Al3BN4 (space group #156)
functional: DFT-LDA
formation energy: -1.4 eV per atom

Ga2Al3P3Sb2 (space group #160)
functional: r²SCAN
formation energy: -0.4 eV per atom

Pt2NbS6 (space group #12)
functional: vdW-DF-cx
formation energy: -0.8 eV per atom

Ga5AlSb6 (space group R3)
functional: GGA-PBEsol
formation energy: -0.1 eV per atom

TlAlCl4 (thallium(I) tetrachloroaluminate) (space group #140)
functional: GGA-PBE
formation energy: -1.3 eV per atom

Cd6S5Se (space group P-4m2)
functional: revTPSS
remark: doubtful: it includes the strain energy of another functional's geometry
formation energy: -0.6 eV per atom

TaMoC2 (space group P4/mmm)
functional: AM05
formation energy: -0.3 eV per atom

AlSc5N6 (space group #12)
functional: GGA-PBEsol
formation energy: -1.9 eV per atom

HfSiC2 (space group #156), P3m1-ordered, unlike-pair fraction 38%
functional: MACE-MPA-0 (machine-learned potential)
formation energy: 0.0 eV per atom

SnBa2As2 (space group #36)
functional: GGA-PBEsol
formation energy: -0.9 eV per atom

GaInBP3 (space group #156)
functional: GGA-PBEsol
formation energy: 0.0 eV per atom

Al2InP3 (space group #156)
functional: PET-OMat-S (machine-learned potential)
formation energy: -0.5 eV per atom

Sc3LuO6 (space group #146)
functional: GGA-PBE
formation energy: -3.5 eV per atom

tetragonal rutile tin(IV) oxide, starting from the Imma phase
functional: GGA-PBEsol
formation energy: -1.8 eV per atom
observed: formation enthalpy = -577.6 kJ/mol (tetragonal, 298.15 K)

Sc5Al3N8 (space group P2/m)
functional: GGA-PBE
formation energy: -1.6 eV per atom

AlNb6SiC4 (space group #187)
functional: r²SCAN
formation energy: -0.7 eV per atom

Pd2MnSb (space group #123), FM spin arrangement
functional: GGA-PBE
formation energy: -0.3 eV per atom

zinc-blende carborundum
functional: PW91
remark: doubtful: it includes the strain energy of another functional's geometry
formation energy: -0.3 eV per atom
observed: formation enthalpy = -65.3 kJ/mol, or -0.338 eV/atom (cubic, beta, 298.15 K)

SnRuPb2O6 (space group #123)
functional: GGA-PBE
formation energy: -1.1 eV per atom

InGaAsBi (space group #25)
functional: PBE+D3(BJ)
formation energy: 0.0 eV per atom

TaBiCs4Br12 (space group #164)
functional: PW91
formation energy: -1.6 eV per atom

TiAl (titanium monoaluminide) (space group #47), Pmmm-ordered
functional: DFT-LDA
remark: doubtful: it includes the strain energy of another functional's geometry
formation energy: -0.2 eV per atom
observed: TiAl (P4/mmm): formation enthalpy = -72.81 kJ/mol, or -0.3773 eV/atom

GeSi2 (space group #156)
functional: MACE-MPA-0 (machine-learned potential)
formation energy: 0.0 eV per atom

GaInSSe (space group #156)
functional: PBE+D4
remark: doubtful: it includes the strain energy of another functional's geometry
formation energy: -0.6 eV per atom